{"compound": "Ra4SbP3H4", "space_group": "R3m", "method": "PBEsol", "volume per atom [Å³ per atom]": 27.4}
{"compound": "Mg₃V₂O₈ (magnesium orthovanadate)", "space_group": "Cmce", "system": "under uniaxial strain of +3.6% in the [001] direction", "method": "r2SCAN", "volume per atom [Å³ per atom]": 11.2}
{"compound": "Nb₄Rh₄Sn₃Sb", "space_group": "P4̄3m", "system": "biaxially strained by +1% in the (111) plane", "method": "HSE06", "volume per atom [Å³ per atom]": 19.5}
{"compound": "AlBNP", "space_group": "Pmm2", "system": "biaxially strained by -1% in the (010) plane", "method": "LDA", "volume per atom [Å³ per atom]": 10.8}
{"compound": "Al₅As₂Sb₃", "space_group": "R3m", "method": "LDA", "volume per atom [Å³ per atom]": 25.9}
{"compound": "Sr₂SnO₄ (strontium orthostannate)", "space_group": "Cmce", "system": "at p = 2.5 GPa", "method": "PBEsol", "volume per atom [Å³ per atom]": 14.5}
{"compound": "TlAsF₄", "space_group": "C2", "method": "LDA", "volume per atom [Å³ per atom]": 17.0}
{"compound": "Nb2CSi", "space_group": "Pmm2", "method": "PBEsol", "volume per atom [Å³ per atom]": 14.2}
{"compound": "CuAl₄", "space_group": "R3̄m", "method": "AM05", "volume per atom [Å³ per atom]": 15.0}
{"compound": "TiAl₂", "space_group": "Pmmn", "method": "HSE06", "volume per atom [Å³ per atom]": 16.5, "lab value": "TiAl2 (Cmmm): volume 16.09 Å³/atom (diffraction)"}
{"compound": "Cu3Au-type Pd₃Pb", "method": "LDA", "volume per atom [Å³ per atom]": 16.0, "lab value": "volume 16.16 Å³/atom (diffraction)"}
{"compound": "Ti₂Ni₂InBi", "space_group": "I4̄2d", "method": "PET-OMat-S (machine-learned potential)", "volume per atom [Å³ per atom]": 18.2}
{"compound": "Ni₃SnN", "space_group": "Pm3̄m", "system": "biaxially strained by -3% in the (111) plane", "method": "HSE06", "volume per atom [Å³ per atom]": 11.3}
{"compound": "PbSiGe2", "space_group": "C2/m", "system": "+3% uniaxial strain along [010]", "method": "PBEsol", "volume per atom [Å³ per atom]": 26.3}
{"compound": "AgCu₂AsTe₄", "space_group": "I4̄2m", "system": "biaxially strained by -1.6% in the (001) plane", "method": "HSE06", "volume per atom [Å³ per atom]": 27.9}
{"compound": "BaCaBiF", "space_group": "P4/nmm", "method": "SCAN+rVV10", "volume per atom [Å³ per atom]": 29.9}
{"compound": "Si4C3Ge", "space_group": "P-43m", "method": "PBEsol", "volume per atom [Å³ per atom]": 12.6}
{"compound": "rock-salt TiN", "space_group": "Fm-3m", "method": "PBEsol", "volume per atom [Å³ per atom]": 9.3, "lab value": "volume 9.49 Å³/atom (diffraction)"}
{"compound": "VW₂", "space_group": "I4/mmm", "method": "vdW-DF3-opt1", "volume per atom [Å³ per atom]": 14.8}
{"compound": "K₅AuO₂Te", "space_group": "P4/mmm", "method": "r2SCAN", "volume per atom [Å³ per atom]": 29.8}
{"compound": "B₃As₂Sb", "space_group": "P3m1", "method": "SCAN", "volume per atom [Å³ per atom]": 15.1}
{"compound": "MgZn₂SSe₂", "space_group": "I4̄m2", "method": "PBEsol", "volume per atom [Å³ per atom]": 22.4}
{"compound": "CdZnTe2", "space_group": "Pmm2", "system": "+1% biaxial strain in the (001) plane", "method": "r2SCAN", "volume per atom [Å³ per atom]": 32.0}
{"compound": "YIr₃B₂", "space_group": "P6/mmm", "method": "r2SCAN", "volume per atom [Å³ per atom]": 13.4, "lab value": "YIr3B2 (C2/m): volume 13.18 Å³/atom (diffraction)"}
{"compound": "MgZrIrCo", "space_group": "F4̄3m", "method": "HSE06", "volume per atom [Å³ per atom]": 15.3}
{"compound": "Ti₂ZnGa₅", "space_group": "Cmmm", "method": "HISS+SOC", "volume per atom [Å³ per atom]": 15.3}
{"compound": "MoTaC₂", "space_group": "P3m1", "method": "MACE-MPA-0 (machine-learned potential)", "volume per atom [Å³ per atom]": 12.5}
{"compound": "ScAlSi", "space_group": "Cmcm", "method": "rSCAN", "volume per atom [Å³ per atom]": 17.1}
{"compound": "Rb₂AgInCl₆ double perovskite", "method": "r2SCAN", "volume per atom [Å³ per atom]": 28.2}
{"compound": "ZnHfSb", "space_group": "P4/nmm", "method": "vdW-DF3-opt2", "volume per atom [Å³ per atom]": 20.8}
{"compound": "Zr₄Cu", "space_group": "I4/mmm", "method": "r2SCAN", "volume per atom [Å³ per atom]": 20.8}
{"compound": "HgGaSSe", "space_group": "R3m", "method": "HSE06+D3(BJ)", "volume per atom [Å³ per atom]": 22.8}